Computed values

compound	symmetry	system	functional	remark	result	measured
C12H14N2O2Te4	P21/c	-	r²SCAN+D3(BJ)	-	effective mass of electrons 2.45 m_e	-
Hg4Zn3Se2Te5	R3m	-	DFT (r2SCAN)	-	E_f -0.35 eV per atom	-
NpPd2Si2	I4/mmm, tetragonal	+3.6% biaxial strain in the (110) plane	DFT (PBEsol)	not the ground state	strain perpendicular to the (110) plane -3.420 %	-
Ti3TaTl2C2	P3m1, trigonal	-	PET-MAD-S 1.6 (machine-learned potential)	-	G_Hill 73.05 GPa; Hill Young's modulus EH 182.9 GPa; elastic stiffness constant C11 226.2 GPa; elastic stiffness constant C12 62.58 GPa; elastic stiffness constant C13 73.27 GPa; elastic stiffness constant C33 236.9 GPa	-
WV3S4Te4	P-6m2	-	r²SCAN+rVV10	-	net magnetization 0.28 Bohr magnetons per atom	-
InGa3As3P	R3m, rhombohedral	-	DFT (r2SCAN)	-	calculated band gap 0.82 eV	-
AgZnInTe3	Cm, monoclinic	-	DFT (r2SCAN)	-	unit-cell parameter a 14.90 Å; b 4.477 Å; cell parameter along the c axis 6.401 Å; calculated density 5.779 g cm⁻³; mean nearest-neighbour (NN) spacing 2.688 Å; angle between the a and c axes of the conventional cell 115.4 deg	-
NbPt3	I4/mmm, tetragonal	-1.2% biaxial strain in the (001) plane	AM05	-	mean carrier speed at the Fermi energy 4.748 10⁵ m/s	-
BaCoO2	Cmme, orthorhombic	-1.5% biaxial strain in the (010) plane	DFT (PBEsol)	-	net magnetization 0.00 Bohr magnetons per atom	-
Ag2CuIn2	I4mm, tetragonal	-	DFT (PBEsol)	-	wavenumber of the lowest-lying optical phonon at the Brillouin zone centre (negative if imaginary) 60.17 cm^-1	-
Fe3As	Pm-3m, cubic	-	DFT (PBEsol)	-	average volume per atom 11.6 Å^3/atom	-
Ga3Al2P4Sb	R3m	-	hybrid DFT (HSE06)	-	calculated Eg (direct) 0.802 eV	-
Cd3Sn2Se3TeS	Cm, monoclinic	-	BEEF-vdW	-	effective mass of electrons 0.39 m_e	-
CdSnBi2	Pmmn	on the lattice of HgSnBi2	hybrid DFT (HSE06)	-	electronic DOS in a window of about ±0.2 eV centered on the Fermi energy 0.403 states/eV per atom	-
Ag4Cl2IBr	Fmm2, orthorhombic	-	r²SCAN0	doubtful: it includes the strain energy of another functional's geometry	total energy with respect to the I-4-ordered phase 1.770 meV per atom	-
alpha-MgCl2	R-3m, rhombohedral	-	rev-vdW-DF2	-	elastic stiffness constant C33 27.26 GPa; elastic stiffness constant C44 5.94 GPa; Poisson's ratio νH in the Hill approximation 0.263	-
TaNbC2	P-6m2, hexagonal	at 20 GPa	DFT (r2SCAN)	-	wavenumber of the lowest-lying optical phonon at the Brillouin zone centre (negative if imaginary) 174.9 cm^-1	-
Ca2CdPBi	Cmc2_1, orthorhombic	-	DFT (PBEsol)	-	unit-cell parameter a 4.378 Å; b 17.34 Å; cell parameter along the c axis 6.896 Å; calculated density 5.488 g cm⁻³; mean nearest-neighbour (NN) spacing 2.843 Å	-
TiNiAl4	F222, orthorhombic	-	MEAM (force field)	-	average volume per atom 15.4 Å^3/atom	-
Xe	Im-3m, cubic	-	rMGGAC	-	calculated Eg (direct) 8.005 eV	Xe (fcc, Fm-3m): band gap = 9.3 eV
WC-type MoC	-	-0.75% biaxial strain in the (0001) plane	DFT (LDA)	-	calculated band gap 0.00 eV	unstrained MoC (NaCl type, Fm-3m): band gap = 0 eV (a metal, no gap)
IrSn2	Fm-3m, cubic	-	DFT (PBEsol)	-	average volume per atom 21.2 Å^3/atom	volume = 21.22 Å³/atom (diffraction)
TaW4MoAs6	P3m1, trigonal	+1.6% uniaxial strain along [0001], other dimensions held	SevenNet-0 (machine-learned potential)	-	strain energy 6.294 meV per atom; uniaxial stress (tension positive) 6.942 GPa	-
Ag9Cu	C2/m	+1% uniaxial strain along [001]	PET-OMat-S (machine-learned potential)	-	strain energy 0.236 meV per atom; uniaxial stress (tension positive) 0.433 GPa	-
Zn5SeTe4	I-4, tetragonal	-	HSE06@PBE	-	calculated band gap 2.16 eV	-
Mg2BeHg9S6Te6	Cm, monoclinic	-	DFT (r2SCAN)	-	average volume per atom 29.1 Å^3/atom	-
Ga2Al4As3Sb3	P3m1	-	PET-OMat-S (machine-learned potential)	-	E_f -0.24 eV per atom	-
TlLi2BiCl6	R-3, rhombohedral	at 2 GPa	hybrid DFT (HSE06)	-	calculated band gap 4.02 eV	-
Ce2O2Cl5	Cmmm, orthorhombic	-0.75% biaxial strain in the (010) plane	DFT (PBEsol)	-	strain energy 1.092 meV per atom; mean in-plane stress σ∥ (positive = tensile) -1.073 GPa	-
LuOF	R-3m, rhombohedral	on the lattice of DyOF	DFT (r2SCAN)	-	bulk modulus 109 GPa	-
Rb3ReO4	Imm2, orthorhombic	-1.2% uniaxial strain along [001]	DFT (PBEsol)	-	median ħω of optical transitions 6.921 eV; strain energy 0.359 meV per atom; uniaxial stress (tension positive) -0.345 GPa	-
Cr3Ti4	I4/mmm, tetragonal	-	DFT (PBEsol)	-	electronic DOS in a window of about ±0.2 eV centered on the Fermi energy 1.586 states/eV per atom	-